Simulation summary

hexagonal B2NP (space group P-6m2); MS2 (remark: doubtful: it includes the strain energy of another functional's geometry); energy of formation 0.16 eV per atom
trigonal NiPtSi3 (space group P3m1); GGA-PBEsol; density 7.886 g/cm³; mean distance to the nearest neighbour 2.337 Å; lattice constant a 3.838 Å; lattice constant c 5.579 Å; mean distance from the Si site to its first shell of neighbours 2.670 Å
tetragonal Ir2Pb2O5 (space group P4/mmm); SCAN (remark: doubtful: it includes the strain energy of another functional's geometry); energy of formation -0.62 eV per atom
B2 MnNi (space group Pm-3m); r²SCAN; net moment 2.37 μB per atom
orthorhombic MoTiSi2 (space group Pmn21), sheared by +3% between the [001] and [100] axes; GGA-PBEsol; mean distance to the nearest neighbour 2.488 Å; shortest distance from Ti to its first shell of neighbours 2.536 Å; longest distance from Ti to its first shell of neighbours 2.661 Å
orthorhombic Zr2LaNaO6 (space group Pmma), biaxially strained by +1.2% in the (010) plane; CHGNet 0.3.0 (machine-learned potential); volume 14.1 Å³ per atom
hexagonal RuMnAs (space group P-62m); GGA-PBE; net moment 1.33 μB per atom [experiment: net moment 1.32 μB/atom (from the saturation magnetisation)]
orthorhombic GeSc2SeTe3 (space group Imm2), 0.5 GPa; GGA-PBE (remark: doubtful: the gap is so narrow that the bands may be inverted); hole mass (harmonic mean over directions) 0.423 m_e